How well do first-principles methods describe Cs2TaCl6 (I4/mmm)?

### Lattice constant c
| source | value | notes |
|---|---|---|
| measured | 10.16 Å | tetragonal, 4 K, powder XRD refinement |
| PBE | 10.62 Å | calculated |

### Lattice constant a
| source | value | notes |
|---|---|---|
| measured | 7.289 Å | tetragonal, 4 K, powder XRD refinement |
| PBE | 7.509 Å | calculated |